{"compound": "SiSn", "space_group": "P-3m1, No. 164", "method": "PET-MAD-S 1.6 (machine-learned potential)", "elastic constant C44 [GPa]": 24.07}
{"compound": "Ni2Mo", "space_group": "P63/mmc, No. 194", "method": "EAM (force field)", "elastic constant C44 [GPa]": 46.93, "Poisson's ratio (Hill average)": 0.330, "longitudinal speed of sound in a polycrystal [km/s]": 5.058, "transverse speed of sound in a polycrystal [km/s]": 2.546, "elastic Debye temperature [K]": 363.5}
{"compound": "Hf2Mo2CN3", "space_group": "R-3m", "method": "PET-MAD-S 1.6 (machine-learned potential)", "elastic constant C44 [GPa]": 153.9, "Poisson's ratio (Hill average)": 0.262, "longitudinal speed of sound in a polycrystal [km/s]": 6.231, "transverse speed of sound in a polycrystal [km/s]": 3.538, "elastic Debye temperature [K]": 523.7}
{"compound": "LaTaO2Se2", "space_group": "R-3m, No. 166", "method": "SevenNet-l3i5 (machine-learned potential)", "elastic constant C44 [GPa]": 40.83, "Poisson's ratio (Hill average)": 0.366, "longitudinal speed of sound in a polycrystal [km/s]": 4.612, "transverse speed of sound in a polycrystal [km/s]": 2.119, "elastic Debye temperature [K]": 266.6}
{"compound": "Ge5C7", "space_group": "P3m1, No. 156", "method": "GFN1-xTB (tight binding)", "elastic constant C44 [GPa]": 12.90, "Poisson's ratio (Hill average)": 0.289}
{"compound": "LaCoCuSi2", "space_group": "I-4m2", "method": "PET-OMat-S (machine-learned potential)", "elastic constant C44 [GPa]": 79.79}
{"compound": "LuInN2", "space_group": "P4/mmm", "method": "PET-OMAD-S (machine-learned potential)", "elastic constant C44 [GPa]": 125.3}
{"compound": "Fe4Pt5Ni7", "space_group": "P-4m2, No. 115", "method": "EAM (force field)", "elastic constant C44 [GPa]": 90.81}
{"compound": "Y2Sc2InN5", "space_group": "R3m, No. 160", "method": "PET-OMAD-S (machine-learned potential)", "elastic constant C44 [GPa]": 99.40, "Poisson's ratio (Hill average)": 0.241, "longitudinal speed of sound in a polycrystal [km/s]": 7.415, "transverse speed of sound in a polycrystal [km/s]": 4.330, "elastic Debye temperature [K]": 613.5}
{"compound": "fcc Ir", "space_group": "Fm-3m, No. 225", "measured": "C44 = 270 GPa (0 K), Poisson's ratio = 0.26, longitudinal speed of sound = 5380 m/s (fcc, 293 K), transverse speed of sound = 3.14 km/s (cubic, 0 K), Debye temperature = 420 K (cubic)", "method": "PW91", "elastic constant C44 [GPa]": 250.2, "Poisson's ratio (Hill average)": 0.241, "longitudinal speed of sound in a polycrystal [km/s]": 5.388, "transverse speed of sound in a polycrystal [km/s]": 3.146, "elastic Debye temperature [K]": 424.4}
{"compound": "SrCo2", "space_group": "Fd-3m", "method": "DFT-PBEsol", "elastic constant C44 [GPa]": 18.95, "largest spin moment on one atom [μB]": 1.389, "Poisson's ratio (Hill average)": 0.408, "longitudinal speed of sound in a polycrystal [km/s]": 3.830, "transverse speed of sound in a polycrystal [km/s]": 1.506, "elastic Debye temperature [K]": 200.2}
{"compound": "Ba2SrNb3O9", "space_group": "P-3m1", "method": "MACE-MPA-0 (machine-learned potential)", "elastic constant C44 [GPa]": 87.36, "Poisson's ratio (Hill average)": 0.304, "longitudinal speed of sound in a polycrystal [km/s]": 6.436, "transverse speed of sound in a polycrystal [km/s]": 3.413, "elastic Debye temperature [K]": 470.6}
{"compound": "Ga2NP", "space_group": "P3m1, No. 156", "method": "MACE-MPA-0 (machine-learned potential)", "elastic constant C44 [GPa]": 31.32}
{"compound": "PdPt2Si3", "space_group": "P4mm, No. 99", "method": "SevenNet-l3i5 (machine-learned potential)", "elastic constant C44 [GPa]": 40.04}
{"compound": "PbSiGe2", "space_group": "P-4m2, No. 115", "method": "DFT-PBEsol", "remark": "doubtful: differences from other cells or methods may come from unequal k-meshes, smearings or other settings", "elastic constant C44 [GPa]": 37.04, "Poisson's ratio (Hill average)": 0.275, "longitudinal speed of sound in a polycrystal [km/s]": 3.959, "transverse speed of sound in a polycrystal [km/s]": 2.205, "elastic Debye temperature [K]": 247.3}
{"compound": "In3AlO6", "space_group": "R3, No. 146", "method": "SevenNet-0 (machine-learned potential)", "elastic constant C44 [GPa]": 59.83, "Poisson's ratio (Hill average)": 0.323, "longitudinal speed of sound in a polycrystal [km/s]": 6.167, "transverse speed of sound in a polycrystal [km/s]": 3.151, "elastic Debye temperature [K]": 459.0}